compound & symmetry & case & method & result & experiment \\
\hline
AlBr$_2$ & C2/m & with the lattice vectors of GaBr$_2$ & GLLB-SC & calculated smallest direct gap 5.720 eV & - \\
LiGaSe2 & P3m1 & - & HSE & calculated smallest direct gap 0.875 eV; hole mass (harmonic mean over directions) 0.657 m_e & LiGaSe2 (Pna21): band gap 3.66 eV (at 80 K, from the optical absorption edge, on a single crystal) \\
KAsF6 & R-3 & - & LAK & calculated smallest direct gap 6.410 eV & - \\
CoAg3C6As6 & P-31m & - & HSE & calculated smallest direct gap 2.014 eV & - \\
Pb$_2$SrHf$_2$O$_7$ & I4/mmm & - & r²SCAN & calculated smallest direct gap 2.968 eV & - \\
hafnium germanate (HfGeO$_4$) & Cmmm & - & DD-r²SCANH & calculated smallest direct gap 4.207 eV & - \\
Cs$_2$PdF$_3$Cl & Amm2 & - & mBEEF & calculated smallest direct gap 2.317 eV & - \\
scheelite lanthanum orthoniobate & - & - & LDA & calculated smallest direct gap 4.235 eV & LaNbO4 (monoclinic fergusonite, C2/c): band gap 4.35 eV (powder, UV-vis diffuse reflectance) \\
K$_3$HF$_2$ & Immm & - & EV93 & calculated smallest direct gap 5.532 eV & - \\
barium monoaluminate (BaAl$_2$O$_4$) & Ama2 & - & revPBE0 & calculated smallest direct gap 6.482 eV & BaAl2O4 (P63): optical gap 6.5 eV (roughly, at 10 K, by ultraviolet excitation spectroscopy, on a powder) \\
Li$_4$CuNBrCl & Imm2 & +1% biaxial strain parallel to (010) & r²SCAN+D4 & calculated smallest direct gap 1.558 eV & - \\
Au2ZnSiS4 & Pmn21 & -2.4% biaxial strain in the (001) plane & optB88-vdW & calculated smallest direct gap 1.396 eV & - \\
AZTS (Ag$_2$ZnSnS$_4$) & Pc & - & HISS+SOC & calculated smallest direct gap 2.434 eV & - \\
perovskite potassium trifluorozincate & Pm$\bar{3}$m & P = 15 GPa & TASK & calculated smallest direct gap 9.356 eV & - \\
monoclinic H$_2$CdO$_2$ & - & +2% biaxial strain parallel to (001) & revPBE0 & calculated smallest direct gap 4.386 eV & - \\
CsYTe2 & P63/mmc & on the lattice of CsLaTe2 & r²SCAN & calculated smallest direct gap 2.411 eV & - \\